Computed values

[r²SCAN] Zn2MgAs2 in P-3m1: cell volume per atom = 19.0 Å³/atom
[r²SCAN] CrNa2O4 in Cmcm: cell volume per atom = 13.5 Å³/atom [experiment: volume = 13.84 Å³/atom (diffraction)]
[r²SCAN+rVV10] MnMg3Te4 in P-4m2: cell volume per atom = 32.8 Å³/atom
[r²SCAN+rVV10] HfAgTlCl6 in P-31c: cell volume per atom = 29.2 Å³/atom
[r²SCAN] UPSe in P4/nmm: cell volume per atom = 21.8 Å³/atom [experiment: volume = 21.30 Å³/atom (diffraction)]
[r²SCAN] herbertsmithite (Cu3ZnO6H6Cl2): cell volume per atom = 10.5 Å³/atom [experiment: volume = 10.54 Å³/atom (diffraction)]
[r²SCAN+rVV10] AuCsAs in Cmce: cell volume per atom = 32.0 Å³/atom
[r²SCAN] Ca5P3F in P6_3/mcm: cell volume per atom = 21.2 Å³/atom
[r²SCAN+rVV10] TaOI2 in C2/m: cell volume per atom = 26.8 Å³/atom [experiment: volume = 26.61 Å³/atom (293 K, diffraction)]
[r²SCAN] RhBiS in P2_13: cell volume per atom = 19.7 Å³/atom
[r²SCAN+rVV10] TlSmSe2 in R-3m: cell volume per atom = 29.6 Å³/atom
[r²SCAN+U] Ti9Mg3O20 in P1: cell volume per atom = 11.5 Å³/atom
[r²SCAN] Zn2Sr2Sb2O in P6_3/mmc: cell volume per atom = 24.2 Å³/atom
[r²SCAN+U] NiYb2BaO5 in Immm: cell volume per atom = 13.3 Å³/atom [experiment: volume = 13.11 Å³/atom (diffraction)]
[r²SCAN] Ta3O6N in Cm: cell volume per atom = 13.8 Å³/atom
[r²SCAN+rVV10] AlSiSe3 in P-31m: cell volume per atom = 22.8 Å³/atom
[r²SCAN+rVV10] InTe-I: cell volume per atom = 32.0 Å³/atom [experiment: InTe (Fm-3m): volume = 29.22 Å³/atom (diffraction)]
[r²SCAN] MgAu2S4O16 in Fdd2: cell volume per atom = 13.7 Å³/atom
[r²SCAN] Ru3BaO9 in P2_1/m: cell volume per atom = 12.8 Å³/atom
[r²SCAN+rVV10] AlKH4P4O14 in P-1: cell volume per atom = 10.9 Å³/atom
[r²SCAN] CdHgO2 in R-3m: cell volume per atom = 16.4 Å³/atom [experiment: CdHgO2 (C2/m): volume = 15.04 Å³/atom (diffraction)]
[r²SCAN] Ca2NCl in R-3m: cell volume per atom = 18.9 Å³/atom
[r²SCAN+rVV10] Mg2CdSeS2 in Cmc21: cell volume per atom = 24.4 Å³/atom
[r²SCAN] berlinite (AlPO4) in P3121: cell volume per atom = 12.9 Å³/atom [experiment: volume = 12.88 Å³/atom (298 K, diffraction)]